Simulation summary

compound	space group	system	theory	remark	result	lab value
(10-11) Ir₂B surface	P6₃/mmc, hexagonal	-	r2SCAN meta-GGA	-	work function Φ 5.36 eV	-
KBaMg2AgAs3	P63mc	-	GGA-PBEsol	-	mean atomic volume 26.8 A^3/atom	-
(110) elpasolite Rb₂NaCrF₆ surface	-	-	r2SCAN+U	-	surface energy γ 0.54 J/m^2	-
RbB4CN3	P-62m	-	HSE06 hybrid DFT	-	calculated Eg 1.49 eV	-
NaBaBi(BO₃)₂	P-1, triclinic	-	HSE06 hybrid DFT	-	calculated Eg 4.77 eV	-
Co₂Pt₇	P-31m, trigonal	-	r2SCAN meta-GGA	-	bulk modulus K 246 GPa	-
HfTi2Sn3B2O9N2	P312	-	HSE06 hybrid DFT	-	calculated Eg 2.40 eV	-
(20-21) Mg₁₆Se₁₃S₃ surface	P6₃/mmc, hexagonal	-	r2SCAN meta-GGA	-	surface energy γ 0.65 J/m^2	-
Ni	P63/mmc	-	r2SCAN meta-GGA	-	mean atomic volume 10.6 A^3/atom	Ni (Fm-3m): volume 10.94 Å³/atom (293 K, diffraction)
WO2	P42/mnm	-	r2SCAN+U	-	calculated density 10.23 g/cm³; DOS at the Fermi level 0.05 per eV per atom	WO2 (P21/c): density 10.8 g/cm³
(10-10) CoV₃N₄ surface	P6₃/mmc, hexagonal	-	r2SCAN meta-GGA	-	surface energy γ 2.80 J/m^2	-
Ba₈Zr₃Ta₄O₂₄	I4/mmm, tetragonal	-	r2SCAN meta-GGA	-	calculated density 7.18 g/cm³; formation energy with respect to competing phases 27 meV atom⁻¹; atomization energy per atom 6.82 eV/atom	-
K2Sr14Ge3Te9	P2	-	r2SCAN+rVV10	-	G-modulus 20 GPa; Young's modulus (Y) 50 GPa	-
(101) TlSe₂ surface	I4/mcm, tetragonal	-	r2SCAN meta-GGA	-	work function Φ 4.85 eV	-
NiAl6TiO12	R-3	-	HSE06 hybrid DFT	-	calculated Eg 4.34 eV	-
AgAu2TaSe4	P-42m	interstitial H	r2SCAN+rVV10, against HSE06's band edges	-	position of the defect's donor level below E_CBM 1.12 eV; acceptor level position above Ev 0.41 eV; depth of the defect's deepest level from the nearer band edge 0.41 eV; E_f(H_i⁺, EF = E_VBM) 1.35 eV	-
Sr₇SnN₆	Pbcn, orthorhombic	-	r2SCAN meta-GGA	-	net magnetic moment μ 0.00 μ_B/atom	-
Hg3ZnBeSe5	P1	-	r2SCAN+rVV10	-	net magnetic moment μ 0.00 μ_B/atom	-
KNa₂Ge₃S₆	P-1, triclinic	-	HSEsol	-	calculated smallest valence-to-conduction band separation at the same k-point 2.77 eV; calculated band-gap energy (incl. SOC) 2.77 eV; calculated density 2.65 g/cm³; formation energy with respect to competing phases 15 meV atom⁻¹	-
(110) Al₄Sb₂Te₃ surface	Imm2, orthorhombic	-	r2SCAN+rVV10	-	surface energy γ 0.57 J/m^2	-
Ca₂La₂Mn₂O₉	P321, trigonal	-	HSE06 hybrid DFT	-	calculated Eg 4.18 eV	-
LiOCN	R3m	-	G0W0@r2SCAN	-	minimum direct gap from r²SCAN-based G₀W₀ 8.54 eV; smallest vertical gap minus band gap by single-shot GW on r2SCAN orbitals 0.18 eV	-
Ca₇CuAl₁₇Se₃₂	P1, triclinic	-	r2SCAN meta-GGA	-	calculated Eg 2.20 eV	-
Hf₁₆AgC₁₂S₈	R-3m, rhombohedral	-	r2SCAN meta-GGA	-	net magnetic moment μ 0.00 μ_B/atom	-
CaGeO3	I41/a	-	HSE06 hybrid DFT	-	mean atomic volume 12.2 A^3/atom	CaGeO3 (Pnma): volume 10.32 Å³/atom (diffraction)
Nb₂Be₁₇	R-3m, rhombohedral	-	r2SCAN-L	-	mean atomic volume 8.8 A^3/atom	-
(210) ScNiAl surface	Pnma, orthorhombic	non-spin-polarized	r2SCAN meta-GGA	-	work function Φ 3.90 eV	-
alpha-Fe₂O₃	-	-	HSE06 hybrid DFT	-	calculated smallest valence-to-conduction band separation at the same k-point 3.45 eV	smallest direct gap 2.58 eV (corundum, photoelectrochemical spectral response)
Ta3Ir12Ge2	C222	-	GGA-PBEsol	-	calculated density 19.53 g/cm³; formation energy with respect to competing phases 68 meV atom⁻¹; DOS at the Fermi level 0.47 per eV per atom	-
PbHg10Ge4Te20	I-4	-	HSE06 hybrid DFT	-	calculated Eg 0.60 eV	-
V2WAu2C2	P63/mmc	-	r2SCAN meta-GGA	-	calculated density 13.12 g/cm³; formation energy with respect to competing phases 148 meV atom⁻¹; atomization energy per atom 5.84 eV/atom; DOS at the Fermi level 0.45 per eV per atom	-
Zr₄Mn₃Fe₃Ni₂	R-3m, rhombohedral	-	r2SCAN meta-GGA	the magnetic order is undecided	net magnetic moment μ 1.14 μ_B/atom	-